Computed values

We ran PBE+D3(BJ) on ordered InSe0.875S0.125 [P3m1] (+2.25% shear strain between [11-20] and [0001]) and found that its electron band mass is 0.07 m0.

When TiPtSe4 [P-3m1] is calculated with LDA (VWN), the density of states within about 0.2 eV of the Fermi energy is 0.301 states/eV per atom.

We ran DFT-LDA on an ultrathin sheet of TiSn2S6 and found that its EA is 6.03 eV.

We ran DFT (PBEsol) on Pd3Nb2Se8 [Pbam] (-3.6% uniaxial strain along [100]) (remark: doubtful: the k-points may have missed a band edge, or a crossing of bands) and found that its reciprocal of the direction-averaged inverse hole effective mass is 0.852 m0.

When ZrO2 [Pca21] (+2% biaxial strain in the (100) plane) is calculated with DFT (PBEsol) (remark: without LO-TO splitting), the highest Γ-point phonon frequency is 686 cm⁻¹. In experiments on unstrained ZrO2 (monoclinic, P21/c), the highest zone-centre phonon is 753 cm⁻¹ (powder, Raman spectroscopy).

We ran LAK on B2 RhAl [Pm-3m] and found that its V/N is 13.6 Å³/atom.

When Ba2ZrSnO6 [P4/mmm] is calculated with DFT (PBE), the density ρ is 6.460 g cm⁻³, the mean NN distance is 2.275 Å, the unit-cell parameter a is 5.939 Å, the lattice constant c is 4.231 Å and the mean Zr-site bond distance (CN = 6) is 2.109 Å.

When CdB4Ge [Pmmm] is calculated with MACE-MPA-0 (machine-learned potential) (remark: doubtful: it relaxed to a cell whose proportions differ from the given one's by over 8%; without LO-TO splitting), the highest Γ-point phonon frequency is 541 cm⁻¹.

When tetragonal MoGe2 is calculated with DFT (PBEsol), the density of states within about 0.2 eV of the Fermi energy is 0.233 states/eV per atom and the average v_F is 4.003 10⁵ m/s.

We ran GLLB-SC on InGaAlP3 [Imm2] and found that its computed energy gap is 2.36 eV.

We ran PBE+U on Ba3SrMn2O6 [Cc] and found that its computed gap between occupied and unoccupied bands at the sampled k-points (may overestimate the band gap, reported as 0 below 0.1 eV) is 2.36 eV.

When SrAl2SnO6 [P4/mmm] is calculated with MACE-MPA-0 (machine-learned potential), the ΔE_f is -2.43 eV per atom.